Simulation summary

[PET-OMat-S (machine-learned potential)] trigonal WMo3N4 (P3m1): volume = 10.1 Å³/atom
[DFT (LDA)] monoclinic Bi7As3 (Cm), -2% (010) biaxial strain: volume = 29.1 Å³/atom
[DFT-r2SCAN] bcc Fe (Im-3m): volume = 11.7 Å³/atom; vs measured: volume 11.76 Å³/atom (298 K, diffraction)
[DFT-PBE] trigonal Hg2Zn2S3Se (P3m1): volume = 24.4 Å³/atom
[DFT-PBE] orthorhombic Cr3Ga9C5 (Amm2): volume = 13.8 Å³/atom
[DFT-PBEsol] trigonal InGaNAs (P3m1): volume = 18.8 Å³/atom
[DFT-PBE] thortveitite-type Mg2As2O7 (C2/m), -1% [100] uniaxial strain: volume = 12.2 Å³/atom; vs measured: unstrained Mg2As2O7 (C2/m): volume 11.77 Å³/atom (diffraction)
[PET-OMAD-S (machine-learned potential)] hexagonal Ni6BSi2 (P-62m), +0.8% (10-10) biaxial strain: volume = 10.0 Å³/atom; vs measured: unstrained Ni6BSi2 (P-62m): volume 10.38 Å³/atom (diffraction)
[DFT-r2SCAN] fcc Cu: volume = 11.4 Å³/atom; vs measured: volume 11.49 Å³/atom (180 K, diffraction)
[rigid-ion Morse (force field)] ZrO2 (P42/nmc), +3% biaxial strain in the (001) plane (remark: doubtful): volume = 11.6 Å³/atom; vs measured: unstrained ZrO2 (P42/nmc): volume 11.16 Å³/atom (diffraction)
[DFT-PBEsol] orthorhombic Pb2ZrTiO6 (Pmm2), -4.5% [010] uniaxial strain: volume = 13.7 Å³/atom
[DFT-PBEsol] rhombohedral FeIr (R-3m), -3% (0001) biaxial strain: volume = 12.2 Å³/atom
[DFT-PBE] hexagonal WSi2 (P6222): volume = 13.6 Å³/atom; vs measured: WSi2 (I4/mmm): volume 13.48 Å³/atom (diffraction)
[MEAM (force field)] rhombohedral Pd2Co3 (R-3m), -0.8% (001) biaxial strain: volume = 12.6 Å³/atom
[SevenNet-l3i5 (machine-learned potential)] monoclinic Au3Ag5 (Pm): volume = 18.1 Å³/atom
[optB88-vdW] LiMgAgSn (F-43m): volume = 19.3 Å³/atom